DFT results

ordered In₀.₄Al₀.₆As₀.₄Sb₀.₆ (space group R3m, no. 160), (0001)-plane biaxial strain: -4.5%, cell clamped out of plane by HSE06 -> calculated band gap 1.3 eV
SrRhGe2Si (space group I4mm) by HSEsol -> calculated band gap 0.0 eV
zinc-blende AlAs (space group F-43m) by HSE06 -> calculated band gap 2.1 eV [observed: band gap = 2.15 eV (zinc blende, 300 K, indirect)]
Ni₂CuAl₄ (space group I4/mmm, no. 139) by HSE06 -> calculated band gap 0.0 eV
ThCr2Si2-type BaRh2As2 (space group I4/mmm) by PBEsol+DMFT -> calculated band gap 0.0 eV
Li₂NaAuO (space group P4/mmm, no. 123) by SCAN0 (remark: doubtful: the k-points may have missed a band edge, or a crossing of bands) -> calculated band gap 2.9 eV
K₆Hg₃O (space group C2/m, no. 12) by optPBE-vdW -> calculated band gap 0.0 eV
BiSbSe₂Te (space group P2₁/m, no. 11), at a pressure of 1 GPa by HSE06+D3(BJ) -> calculated band gap 0.6 eV [observed: BiSbSe2Te (tetradymite solid solution, R-3m) at ambient pressure: band gap = 0.3 eV (77 K, scanning tunneling spectroscopy)]
BaAl₂SnO₆ (space group P3̄m1, no. 164) by LDA -> calculated band gap 1.3 eV
RaCaSe₂ (space group R3̄m, no. 166) by PBEsol -> calculated band gap 1.8 eV
Rb₂AgTlI₄ (space group P2/m, no. 10), in the unit cell of Rb₂KTlI₄ by r²SCAN+rVV10+SOC -> calculated band gap 2.9 eV
FrLiHgS2 (space group I-4m2) by PBEsol+SOC -> calculated band gap 1.0 eV